HSE12s run on ordered In0.5Al0.5P0.5Sb0.5 (No. 25) finished: average volume per atom = 27.0 Å^3/atom
GGA-PBEsol run on BaPdZn2 (R-3m), on the lattice of BaCuZn2 finished: ρ0λ within the basal plane = 11.15 10⁻¹⁶ Ω m², ρλ figure of merit for c-axis transport = 25.01 10⁻¹⁶ Ω m²
r²SCAN run on YTeI (No. 129) finished: CBM effective mass = 0.47 m₀
rVV10 run on CuSiO3 (No. 51), -0.5% biaxial strain in the (001) plane (remark: not the ground state) finished: average volume per atom = 11.7 Å^3/atom; vs lab value: unstrained CuSiO3 (R-3): volume 15.50 Å³/atom (diffraction)
SG4 run on Zr8Pd (No. 139) finished: formation energy from the elements = -0.10 eV per atom
rVV10 run on MgSbO2F (P21/m), +2% uniaxial strain along [001] finished: theoretical min. direct gap = 3.574 eV
DSH run on NiAs-type MgTe (No. 194), +4.5% shear strain between [1-100] and [11-20] finished: theoretical bandgap = 1.68 eV; vs lab value: unstrained MgTe (phase not stated): band gap 3.49 eV
WC run on CsAg2Cl3 (No. 71) finished: lowest Γ-point phonon frequency excluding acoustic modes (imaginary reported as negative) = 29.38 cm⁻¹